First-principles data

thortveitite (Sc2Si2O7) (C2/m) was studied in DFT (PBEsol), where its lattice parameter a equals 6.482 Å, its lattice constant b equals 8.489 Å, its length of lattice vector c equals 4.697 Å and its conventional unit-cell parameter β equals 102.7 degrees. In experiments on it, a = 6.505, b = 8.501, c = 4.68 Å (295 K, powder X-ray diffraction, on the paper's own axes).

Within DFT (PBEsol), 3C-GaP (1 1 0) (film 5.8 angstroms in thickness) is found to have an ionisation energy of 5.44 eV. In the lab, it shows an ionisation energy of 6.01 eV ((110) face).

tetragonal LaMn2Ge2 (1 0 1) (I4/mmm) (film 11.4 angstroms in thickness) was studied in DFT (PBEsol) (remark: doubtful: it includes the strain energy of another functional's geometry), where its surface energy per unit area equals 1.66 J m-2.

Within DFT (PBE), monoclinic SnSi2 (C2/m) is found to have an atomic volume of 25.0 Å3/atom.

monoclinic ordered Hf0.5Ti0.5O2 (0 0 1) (P2/c) (film 10.1 angstroms in thickness) was studied in r2SCAN meta-GGA, where its ionisation energy equals 6.26 eV.

Within SevenNet-0 (machine-learned potential), a neutral Zn-on-Cd antisite (site 2 of 3) in CdZnSeTe (Cm) (24-atom cell, from the pure elements) is found to have a defect formation energy of -0.01 eV.

Within PET-OMAD-S (machine-learned potential), cubic Ge3As4 (P-43m) is found to have a longitudinal wave velocity of the polycrystalline aggregate of 3.808 km/s, a speed of sound (shear waves, polycrystal) of 2.069 km/s and a Debye temperature (elastic) of 242.8 K.

The (11-20) surface of HfMoC (P3m1) (4.7 Å film) was studied in PET-OMat-S (machine-learned potential), where its surface energy per unit area equals 2.55 J m-2.

orthorhombic NiAl (0 0 1) (Pmmn) (film 20.4 angstroms in thickness) was studied in r2SCAN meta-GGA (remark: doubtful: it includes the strain energy of another functional's geometry), where its surface energy per unit area equals 1.36 J m-2.

Within DFT (PBEsol), the (100) surface of Al5P3As2 (Imm2) (5.9 Å film) is found to have an ionisation energy of 5.49 eV.

Within CHGNet 0.3.0 (machine-learned potential), rhombohedral MnBiRu2O6 (R3) (remark: doubtful: it relaxed to a cell whose proportions differ from the given one's by over 8%) is found to have an atomic volume of 12.0 Å3/atom.

TiVSe2Te2 (Pm) was studied in PBE+D3(BJ), where its ΔEf equals -0.70 eV per atom.

cubic RuSi2 (Fm-3m) was studied in DFT (PBEsol), where its electronic density of states near the Fermi level (within about 0.4 eV) equals 0.622 states/eV per atom.

A (100)-oriented slab of NiSi (around 8 angstroms thick, outermost silicon swapped out for germanium) was studied in DFT (PBE), where its mean nearest-neighbor separation equals 2.324 Å, its thickness excluding van der Waals radii equals 7.221 Å and its distance from a substituted site to the nearest host atom in the film equals 2.428 Å.

Within DFT-LDA, rhombohedral NaLaO2 (11-20) (R-3m) (film 7.3 angstroms in thickness) (remark: doubtful: it includes the strain energy of another functional's geometry) is found to have a surface energy per unit area of 1.09 J m-2.

alpha-Ga2O3 (R-3c) was studied in PW91, where its theoretical smallest direct gap equals 2.584 eV. In the lab, it shows a smallest direct gap of 5.32 eV (corundum).